NiCo₂Al₃ (P4/mmm) by AM05 -> cell volume per atom 11.5 Å³ per atom
Sb₃Se₂ (R-3m), biaxially strained by -2.4% in the (0001) plane by r²SCAN -> DOS near EF (about ±0.2 eV) 0.572 states/eV per atom, average in-plane stress (σxx + σyy)/2 (tensile > 0) -1.817 GPa
Ir3Au (R-3m), -1% biaxial strain in the (0001) plane by r²SCAN -> out-of-plane strain ε⊥ for the (0001) orientation 0.773 %
Hf₂CoPdGe₂ (P3m1) by HSE -> cell volume per atom 16.3 Å³ per atom
Cs2Cd2SSe2 (C2/m), +1% biaxial strain in the (100) plane by r²SCAN (remark: without LO-TO splitting) -> highest phonon wavenumber at q = 0 (without LO–TO splitting) 333 cm^-1
KRhSe₂ (P-3m1) by PET-OMat-S (machine-learned potential) (remark: without LO-TO splitting) -> highest phonon wavenumber at q = 0 (without LO–TO splitting) 223 cm^-1
HfZr₂ (P6/mmm), biaxially strained by -1.5% in the (0001) plane by r²SCAN -> DOS near EF (about ±0.2 eV) 0.666 states/eV per atom, ⟨vF⟩ 4.146 10⁵ m/s, strain energy 7.836 meV atom⁻¹, average in-plane stress (σxx + σyy)/2 (tensile > 0) -3.773 GPa
Rh₁₀SnPb (C2/m) by r²SCAN -> cell length a 7.785 Å, b-axis lattice constant 7.825 Å, lattice constant c 6.172 Å, volumetric mass density 12.61 g cm⁻³, average nearest-neighbor distance 2.693 Å, lattice angle β of the conventional cell 108.4 deg
MnPt₃O₆ (Cmmm) by r²SCAN (remark: not the ground state) -> cell volume per atom 11.4 Å³ per atom
Y₃B₂ (R-3m) by HSEsol -> DOS near EF (about ±0.2 eV) 0.769 states/eV per atom
Mo₃CuAl₄ (P4/mmm) by PET-OMAD-S (machine-learned potential) (remark: without LO-TO splitting) -> highest phonon wavenumber at q = 0 (without LO–TO splitting) 370 cm^-1
CuZrSn (P6₃mc) by GGA-PBEsol -> lowest zone-center optical phonon frequency (negative if imaginary) 89.95 cm^-1, phonon-limited basal-plane resistivity at 300 K 111.4 micro-ohm cm, ρph(300 K) along c 22.93 micro-ohm cm, λ 0.344, mean free path le of conduction electrons at 300 K 5.717 nm
Ta₃W₄Ru (Pmm2) by r2SCAN+rVV10 (remark: doubtful: it includes the strain energy of another functional's geometry) -> ΔHf 0.08 eV per atom
TaAl3 (P4/mmm) by HSE -> ΔHf -0.14 eV per atom; vs experiment: TaAl3 (I4/mmm): formation enthalpy = -95.3 kJ/mol (298 K, Knudsen effusion mass spectrometry)
BaPH (R3m) by GGA-PBEsol -> lowest zone-center optical phonon frequency (negative if imaginary) 137.2 cm^-1
Zn2Y6Ga3Si (I4mm) by GGA-PBEsol (remark: without LO-TO splitting) -> highest phonon wavenumber at q = 0 (without LO–TO splitting) 251 cm^-1
Sc₂CdGa (Fm-3m) by MACE-MPA-0 (machine-learned potential) -> cell volume per atom 20.8 Å³ per atom
TiNiCuAl (F-43m), +1% biaxial (001) strain at constant perpendicular cell length by HSE -> lowest zone-center optical phonon frequency (negative if imaginary) 123.5 cm^-1
LuNi3Cu2 (P6/mmm) by LDA (VWN) -> computed band gap Eg 0.00 eV
Li₂CdSnTe₃Se (Cm) by MACE-MPA-0 (machine-learned potential) -> polycrystalline shear wave velocity 1.510 km/s, Debye temperature ΘD from the average sound velocity 158.8 K
TiPt₂SSe₅ (P3m1) by HSE06+D3(BJ) (remark: doubtful) -> computed band gap Eg 0.25 eV
AgRhTe₂ (R-3m) by MS1 -> DOS near EF (about ±0.2 eV) 0.120 states/eV per atom
NbAgCo4 (F-43m) by r²SCAN (remark: doubtful) -> cell volume per atom 12.9 Å³ per atom
Cu₂NiSn (P4/mmm) by r²SCAN -> cell volume per atom 13.4 Å³ per atom; vs experiment: Cu2NiSn (Fm-3m): volume = 13.26 Å³/atom (diffraction)
AgGa3 (P4/mmm) by SG4 (remark: without LO-TO splitting) -> highest phonon wavenumber at q = 0 (without LO–TO splitting) 168 cm^-1
SrH4O2BrCl (Cm) by LDA -> average electronic part of the relative permittivity 2.698, static refractive index n(0) averaged over directions 1.643
In₄Sb₃N (P-43m) by GGA-PBEsol -> cell volume per atom 28.7 Å³ per atom
Ba₄SeS₂Te (Pmmm), uniaxially strained by +1.5% along [001], zero transverse strain by HSE -> computed band gap Eg 2.67 eV
K₂Pd₂PtTe₄ (C2/m) by GGA-PBEsol -> Debye temperature ΘD from the average sound velocity 100.3 K
Fr4AgBr3 (Cmmm) by MS0 -> cell volume per atom 53.0 Å³ per atom
Sc₃PS₂ (Immm) by HSE -> ΔHf -1.98 eV per atom
Cs2LiIrBr6 (P-3m1) by PET-OMat-S (machine-learned potential) -> ΔHf -1.32 eV per atom